First-principles data

TlRbAu<sub>2</sub>O<sub>4</sub> (#38), constrained to the CsRbAu<sub>2</sub>O<sub>4</sub> lattice by LDA (remark: doubtful: it relaxed to a cell whose proportions differ from the given one's by over 8%) -> calculated smallest direct gap 1.369 eV
ordered NiGe<sub>0.5</sub>Si<sub>0.5</sub> (#31), (001) biaxial strain, ε = -1% by LDA -> density of states within about 0.2 eV of the Fermi level 0.300 states/eV per atom
Fe<sub>3</sub>CoPd<sub>8</sub> (#10) by EAM (force field) -> shear modulus (Hill average) 59.19 GPa, Young's modulus (Hill average) 161.3 GPa
hexagonal La2O3 (P-3m1), -3% biaxial strain in the (11-20) plane by GGA-PBEsol -> lowest optical phonon at the zone centre (negative if imaginary) 109.8 cm⁻¹, mean electronic relative permittivity 4.945, long-wavelength refractive index (mean over directions) 2.224; vs measured: unstrained La2O3 (P-3m1): electronic permittivity = 4 (refractive index squared), refractive index = 2.03 (at 589 nm)
KNaFeF<sub>4</sub> (#107), under 12 GPa pressure by GGA-PBEsol -> lattice constant a 3.884 Å, lattice constant c 11.54 Å, density 3.698 g/cm³, mean distance to the nearest neighbour 2.030 Å, shortest distance from Na to its first shell of neighbours 2.157 Å, longest distance from Na to its first shell of neighbours 2.763 Å
sodium scandium tetrafluoride (NaScF<sub>4</sub>) (#166) by GGA-PBEsol (remark: without LO-TO splitting) -> highest zone-center phonon frequency 479 cm-1
CaSbO<sub>3</sub> (#221) by r²SCAN -> density of states within about 0.2 eV of the Fermi level 0.129 states/eV per atom
Hf<sub>2</sub>V<sub>3</sub>Si (#194) by GGA-PBE -> formation energy -0.31 eV/atom
Li<sub>5</sub>SbO<sub>5</sub> (#12) by SevenNet-l3i5 (machine-learned potential) -> volume 10.1 Å³/atom; vs measured: volume = 9.64 Å³/atom (diffraction)
ordered W<sub>0.5</sub>Mo<sub>0.5</sub>O<sub>3</sub> (#6), (001) biaxial strain, ε = +1.2% by rev-vdW-DF2 (remark: doubtful) -> hole mass (harmonic mean over directions) 1.825 m_e
MgCd<sub>2</sub>S<sub>2</sub>Se (#156) by GGA-PBEsol -> bulk modulus 56 GPa
ordered In<sub>0.5</sub>GaAl<sub>0.5</sub>O<sub>3</sub> (#146), +1% uniaxial strain parallel to [1-100] by r²SCAN -> volume 10.2 Å³/atom
Al<sub>2</sub>GaP<sub>3</sub> (#9) by GGA-PBEsol -> volume 20.4 Å³/atom
KCrO2 (C2/m) by r²SCAN -> volume 11.9 Å³/atom; vs measured: KCrO2 (R-3m): volume = 11.97 Å³/atom (diffraction)
WTi<sub>2</sub> (#139) by PET-OMat-S (machine-learned potential) -> volume 16.8 Å³/atom
potassium nitrate phase IV by LDA -> lattice constant a 5.877 Å, lattice constant b 5.284 Å, lattice constant c 8.968 Å, density 2.411 g/cm³, mean distance to the nearest neighbour 1.544 Å, shortest distance from K to another atom 2.697 Å; vs measured: a = 5.41 Å (oP20, on the paper's own axes), density = 2.1 g/cm³ (specific gravity)
Pb<sub>2</sub>HfSnO<sub>6</sub> (#123) by GGA-PBE -> lattice constant a 4.156 Å, lattice constant c 8.232 Å, density 9.433 g/cm³, mean distance to the nearest neighbour 2.230 Å, shortest distance from O to its first shell of neighbours 2.035 Å, longest distance from O to its first shell of neighbours 2.081 Å
GaPbTe (#166), (0001) biaxial strain, ε = -1.5% by r²SCAN+rVV10 -> density of states within about 0.2 eV of the Fermi level 0.463 states/eV per atom, energy relative to the unstrained cell 3.082 meV/atom, mean in-plane stress, positive in tension -1.056 GPa
ordered K<sub>0.5</sub>Li<sub>0.5</sub>NbO<sub>3</sub> (#5), (001) biaxial strain, ε = +0.8% by GGA-PBEsol -> energy relative to the unstrained cell 0.912 meV/atom, mean in-plane stress, positive in tension 1.683 GPa
Ti3Co3Ge2Si (P-6), +2% biaxial strain in the (0001) plane by GGA-PBEsol -> volume 13.3 Å³/atom
ordered Cd<sub>0.75</sub>Zn<sub>0.25</sub>S (#8), -1.2% uniaxial strain parallel to [100] by HSE06@PBE -> calculated smallest direct gap 2.252 eV
Sn<sub>3</sub>Se<sub>5</sub>S, 2D sheet, +3% in-plane biaxial strain by GGA-PBEsol (remark: doubtful) -> electron affinity 5.36 eV
Ti4MoC5 (R-3m), +0.5% uniaxial strain along [0001] by PET-MAD-S 1.6 (machine-learned potential) -> volume 10.3 Å³/atom
CaMgOS (#11), 50% unlike-species pairs, Pm ordering by GGA-PBEsol -> energy relative to the R3m order -5.011 meV/atom